Simulation summary

Ti2HfSnS8 (C222) was studied in rSCAN, where its theoretical band gap equals 0.46 eV.
Within DFT (PBEsol), a vanadium dopant on a tungsten site in O6ReW (P4/mmm) (1 in 4) (remark: doubtful) is found to have a substitution energy of 0.96 eV.
A (001) film of MoPt2 (about 12 Å thick, with Pd for the outermost Pt) was studied in DFT (PBEsol), where its density of states within about 0.2 eV of the Fermi level equals 0.920 states/eV per atom.
Within HSE03, a nanosheet of MoS6Se2W3 (Cm) (2 layers) (remark: doubtful) is found to have an electron affinity of 4.26 eV.
Within PBEsol+D3(BJ), a nanosheet of AlGaO3 (remark: doubtful) is found to have an electron affinity of 6.90 eV.
Within PET-OMat-S (machine-learned potential), Pt substituting for Rh in MoRh (R-3m) (under -1% of biaxial strain in the (0001) plane ({111} on the underlying cubic axes), 1 in 16) is found to have a substitution energy of -0.23 eV.
CuInS2(11-20) surface (P6_3/mmc) (3.9 Å film) was studied in DFT (PBE), where its surface energy equals 0.09 J/m2.
A tantalum dopant on a strontium site in Ga2Sr (P6/mmm) (1 in 8) was studied in DFT (PBE) (remark: doubtful: it includes the strain energy of another functional's geometry), where its substitution energy equals 3.87 eV.
Neutral carbon in an interstitial position in Al (Fm-3m) (27-atom cell) was studied in r2SCAN meta-GGA, where its density of states within about 0.4 eV of the Fermi level equals 0.371 states/eV per atom.
WC-type CTa(11-20) surface (P-6m2) (4.5 Å film) was studied in DFT (PBEsol), where its surface energy equals 2.93 J/m2. Measurements on CTa (phase not stated) find a mean surface energy of 1.29 J/m² (1373 K).
Within HSE06@PBE, the (11-20) surface of 2H-SiC (P63mc) (10.8 Å film, hydrogen-capped) is found to have a theoretical smallest direct gap of 3.751 eV. Experimentally, bulk SiC (cubic, F-43m) has a smallest direct gap of 6.0 eV (300 K).
Within vdW-DF-cx, a carbon dopant on a nitrogen site (site 8 of 8) in GeN4SiSn (Pm) (12.5% C) is found to have a net spin moment of the cell of 1 μB and a largest spin moment on one atom of 0.569 μB.
Within MACE-MPA-0 (machine-learned potential), GePdPtSi (Pmn2_1) is found to have a shear modulus (Hill average) of 50.40 GPa, a Young's modulus (Hill average) of 135.4 GPa, a highest zone-centre vibration of the computed cell of 339.6 cm⁻¹, an energy of mixing from Pd2GeSi and Pt2GeSi in the Pmn21 structure of -15.23 meV/atom, a Poisson's ratio (Hill average) of 0.343 and a longitudinal speed of sound in a polycrystal of 4.463 km/s.
Within PBE+D3(BJ), a sheet of InS (P63/mmc) (1 layer) is found to have an electron affinity of 4.52 eV.
A neutral sulfur vacancy (site 2 of 2) in GaLiS2 (Pna2_1) (32-atom cell) was studied in DFT (PBEsol), where its theoretical widest gap near the Fermi level equals 2.374 eV and its theoretical gap between filled and empty levels equals 2.374 eV. Measurements on undoped GaLiS2 (orthorhombic Pna21) find a band gap of 4.15 eV (single crystal, optical absorption).
A sheet of TaMoSe4 (Cm) (2 layers) was studied in DFT-LDA, where its work function equals 5.74 eV.
A neutral hydrogen vacancy in CaGaGeH (P3m1) (36-atom cell, from the pure elements) was studied in DFT (PBE), where its formation energy equals 0.33 eV.
A sheet of TaSe2 (P63/mmc) (5 layers) was studied in DFT-LDA, where its density of states at the Fermi level equals 0.903 states/eV per atom.
A (001)-cut slab of NiS (about 14 Å thick, with Se for the outermost S) was studied in r2SCAN meta-GGA, where its density of states within about 0.2 eV of the Fermi level equals 0.714 states/eV per atom.
C3Hf2Zr(10-10) surface (P-3m1) (5.7 Å film) was studied in DFT (PBEsol), where its density of states within about 0.2 eV of the Fermi level equals 0.665 states/eV per atom.
Within r2SCAN+D3(BJ), Ag5AuInSn (I2_12_12_1) (remark: doubtful: it includes the strain energy of another functional's geometry) is found to have an energy of mixing from Ag6InSn and Au6InSn in the P4/mmm structure of -20.06 meV/atom.
The (010) surface of γ-TeO2 (P212121) (7.7 Å film) was studied in HSE06@PBE, where its theoretical band gap equals 4.34 eV. Experimentally, bulk TeO2 (P41212) has an optical gap of 3.5 eV.
Hf3S4Se2 (C2/m) was studied in HSE06@PBE, where its theoretical band gap equals 1.43 eV.
The (110) surface of ZrTiO4 (Pmc21) (3.6 Å film) was studied in RPBE (remark: doubtful: it includes the strain energy of another functional's geometry), where its surface energy equals 0.32 J/m2.